Computed values

Task: estimate the DFT (PBEsol) result for fluorite-type LaH2 (space group Fm-3m).
Answer: mass per unit volume 5.353 g cm⁻³, mean nearest-neighbour distance 2.421 Å, lattice constant a 5.592 Å and average distance from the La site to its 8 nearest neighbors 2.421 Å
Experimentally, LaH2 (Fm-3m) has a density of 5.14 g/cm³ (fcc) and a = 5.646 Å (diffraction).

Q: What does DFT (PBE) give for Zr2Sr2P3Cl3 (space group Amm2)?
A: The mass per unit volume is 3.685 g cm⁻³, the mean nearest-neighbour distance is 2.672 Å, the lattice constant a is 6.162 Å, the b-axis length is 6.225 Å, the cell parameter along the c axis is 13.09 Å and the avg. 1NN shell distance (P site) is 2.498 Å.

Q: What does DFT (PBE) give for TiSnSr2O6 (space group P4/mmm)?
A: The mass per unit volume is 5.572 g cm⁻³, the mean nearest-neighbour distance is 2.143 Å, the lattice constant a is 4.033 Å, the cell parameter along the c axis is 8.022 Å and the average distance from the Sn site to its 6 nearest neighbors is 2.039 Å.

Q: What does r2SCAN meta-GGA give for MnCd3S4 (space group Pmm2)?
A: The mass per unit volume is 4.431 g cm⁻³, the mean nearest-neighbour distance is 2.480 Å, the lattice constant a is 4.098 Å, the b-axis length is 8.216 Å, the cell parameter along the c axis is 5.792 Å and the average distance from the S site to its 4 nearest neighbors is 2.513 Å.